Simulation summary

* In in Pm-3m, cubic: DFT (LDA) V/N 26.5 Å³/atom; vs experiment: In (I4/mmm): volume 25.49 Å³/atom (diffraction)
* ordered W0.5Mo0.5Te2 in P-6m2, hexagonal, +1% biaxial strain parallel to (0001): GW (G₀W₀@PBE) calculated energy gap 1.04 eV